DFT results

| crystal | symmetry | system | functional | remark | result | measured |
|---|---|---|---|---|---|---|
| Al2SiSe | I-42d | (110) surface, 8.0 Å film | LDA | - | EA 4.46 eV | - |
| LiBa2CuP2 | P-6m2, #187 | substitutional cadmium on the lithium site (Cd_Li), 1 in 4 | r2SCAN | doubtful | total spin moment m_s of the cell 0.330 μ_B; largest single-site spin moment (m_max) 0.015 μ_B | - |
| Ag2In3(100) | P4/mbm, #127 | 7.5 Å film | mBEEF | doubtful | near-Fermi-level density of states (DOS, window half-width ≈ 0.2 eV) 0.382 states/eV per atom | - |
| Cs2KRhCl6 | Fm-3m, #225 | neutral chlorine vacancy defect (Vac_Cl), 40-atom cell, from the pure elements | r2SCAN | - | formation energy E_f 2.41 eV | - |
| Ca3ZnN | Pm-3m, #221 | substitutional oxygen on the nitrogen site (O_N), 1 in 8 | GAM | doubtful | near-Fermi-level density of states (DOS, window half-width ≈ 0.4 eV) 0.627 states/eV per atom | - |
| tetragonal diiron boride | I4/mcm, #140 | - | MS2 | - | net magnetic moment μ 1.39 Bohr magnetons per atom | net moment 1.27 μB/atom (at a low temperature, by magnetometry, on a single crystal) |
| TaPd2 | Immm | Bi substituting for Ta, 1 in 9 | r2SCAN | - | energy of substitution 1.81 eV | - |
| GdScSi(100) | I4/mmm, #139 | 8.3 Å film | HSE06 | - | theoretical energy band gap 0.00 eV | - |
| Ga2AsSb | Pmn2_1, #31 | substitutional aluminum on the gallium site (Al_Ga) (site 3 of 4), 1 in 16 | PET-OMAD-S (machine-learned potential) | - | energy of substitution -0.08 eV | - |
| SrCo4O8 | R-3m, #166 | neutral cobalt vacancy defect (Vac_Co) (site 1 of 2), 26-atom cell | r2SCAN | - | mean radial displacement of the defect's first coordination shell (positive outward) 0.125 Å; largest atomic shift in the host crystal 0.145 Å | - |
| Hf3Zr5N8 | R-3m, #166 | substitutional carbon on the nitrogen site (C_N) (next to 3 Hf and 3 Zr), 1 in 16 | PBEsol | - | near-Fermi-level density of states (DOS, window half-width ≈ 0.4 eV) 0.301 states/eV per atom | - |
| HfTi2SiC4(11-20) | P3m1, #156 | 8.4 Å film | r2SCAN | - | EA 2.94 eV | - |
| CaV2O5 | Pmmn, #59 | substitutional manganese on the vanadium site (Mn_V), 1 in 8 | SOGGA11 | - | total spin moment m_s of the cell 2 μ_B; largest single-site spin moment (m_max) 2.495 μ_B | - |
| Mg2Cd2SeTe3 | Pmm2, #25 | neutral cadmium vacancy defect (Vac_Cd) (next to 2 Se and 2 Te), 32-atom cell | PBEsol | doubtful | total spin moment m_s of the cell 0.288 μ_B; largest single-site spin moment (m_max) 0.055 μ_B | - |
| TiRh3 | Pm-3m, #221 | substitutional zirconium on the titanium site (Zr_Ti), 25% Zr | LDA | - | near-Fermi-level density of states (DOS, window half-width ≈ 0.4 eV) 0.880 states/eV per atom | - |
| alpha-copper indium diselenide | - | substitutional tantalum on the indium site (Ta_In), 1 in 8 | PBEsol | doubtful: the moment doesn't fit the electron count, so bands are partly filled on this k-mesh | total spin moment m_s of the cell 1.778 μ_B; largest single-site spin moment (m_max) 0.837 μ_B | - |
| Cd2HgTe3 | Imm2 | (010) surface, 13.8 Å film | PBEsol | - | EA 4.24 eV | - |
| calcium stannate | R-3, #148 | substitutional lead on the tin site (Pb_Sn), 1 in 8 | HSE06 | - | theoretical maximum gap around the Fermi energy 4.256 eV; theoretical occupied-unoccupied gap 4.256 eV | undoped CaSnO3 (R-3): band gap 4.4 eV (powder, optical absorption) |
| SrHgPb(11-20) | P6_3mc, #186 | 7.5 Å film | rev-vdW-DF2 | doubtful: it includes the strain energy of another functional's geometry | E_surf 0.65 J m⁻² | - |
| HfPd2P2 | P-3m1 | - | HSE06 | - | near-Fermi-level density of states (DOS, window half-width ≈ 0.2 eV) 0.507 states/eV per atom | - |
| Cs4BeP2 | R-3m | - | r2SCAN | - | electron effective mass 0.38 m_0 | - |
| Au7In3 | P-3c1, #165 | - | r2SCAN | - | enthalpy of formation -0.17 eV/atom | - |
| Hf2ZrTiO8 | P-42m | - | PBEsol | - | theoretical maximum gap around the Fermi energy 3.386 eV; theoretical occupied-unoccupied gap 3.386 eV | - |
| NiYb(010) | Pnma, #62 | 5.8 Å film | PET-OMat-S (machine-learned potential) | - | E_surf 1.31 J m⁻² | - |